- Zr4Ni [C2/m, No. 12]: DFT (r2SCAN) enthalpy of formation -0.09 eV atom⁻¹
- Ba3Pd8Pt [R-3m, No. 166]: DFT (r2SCAN) G-modulus 30.5 GPa, E-modulus 82.9 GPa, Poisson's ratio ν 0.36, D_calc 9.92 g/cm³, bulk modulus 98.5 GPa, A^U 0.41
- caesium monofluorophosphate [Pnma, No. 62]: DFT (r2SCAN) hole effective mass along [010] 6.8 m_e, hole effective mass along the c axis 14 m_e
- Sr3AuIn [C2/m, No. 12]: DFT (r2SCAN) (remark: metallic, and in good metals electrons carry most of the heat) bulk modulus divided by modulus of rigidity 2.21, v_l 2.83 km/s, sound velocity v_T (shear mode) 1.50 km/s, mean sound velocity v_m 1.68 km/s, Debye characteristic temperature 150 K, κ_L,min 0.29 W/(m·K)
- Ba8Rh3Pd [R-3m, No. 166]: r2SCAN+rVV10 bulk modulus 13 GPa
- Ta2Ni2Ru [P4/mbm]: DFT (r2SCAN) C_abs/V of a small sphere in water (400–700 nm) 8.3 μm²/μm³, C_abs/V of a small sphere in water (700–1350 nm) 4.7 μm²/μm³
- SrZrP2 [R-3m, No. 166]: DFT (r2SCAN) reflectance at 450 nm 24 %, reflectance at 550 nm 41 %, reflectance at 633 nm 43 %, reflectance at 650 nm 43 %
- Na2CdUS4 [P2/m, No. 10]: DFT (r2SCAN) distance to the convex hull 36 meV/atom, crystal binding energy relative to isolated atoms 4.02 eV atom⁻¹, D_calc 4.87 g/cm³
- La12SnSi5 [Immm]: DFT (r2SCAN) average Bader volume of La 29.4 Å^3, average Bader volume of Sn 47.7 Å^3, average Bader volume of Si 30.2 Å^3
- Mg4PdAu3 [R-3m]: DFT (r2SCAN) elastic stiffness C11 161 GPa, elastic stiffness C12 70.6 GPa, elastic stiffness C13 56.4 GPa, elastic stiffness C33 169 GPa, elastic stiffness C44 33.0 GPa, elastic stiffness C14 -19.3 GPa
- Sr8NiMn2N8 [C2/m]: DFT (r2SCAN) DOS at E_F 0.24 per eV per atom
- C6H16ClN [P31c, No. 159]: r2SCAN+rVV10 hole effective mass along the c axis 0.75 m_e
- Ce2Br5Cl [Pm, No. 6]: r2SCAN+U hole effective mass along [010] 11 m_e
- HgCr2Se4 [Fd-3m]: DFT (r2SCAN) μ_Cr 2.95 μ_B, μ_Se -0.10 μ_B; vs observed: ordered moment = 3 μB (for Cr, 2 K, saturation magnetization per Cr ion)
- BaIn4Ga2 [Cmmm, No. 65]: DFT (r2SCAN) electron occupation of the 5p subshell per barium atom 5.9, barycentre of the filled part of the Ba 5p band referenced to the Fermi energy -14.28 eV, electron occupation of the 5s subshell per indium atom 1.2, barycentre of the filled part of the In 5s band referenced to the Fermi energy -5.05 eV, electron occupation of the 5p subshell per indium atom 1.9, barycentre of the filled part of the In 5p band referenced to the Fermi energy -3.54 eV
- Ca4Ni2RuC5 [C2/m, No. 12]: DFT (r2SCAN) enthalpy of formation -0.20 eV atom⁻¹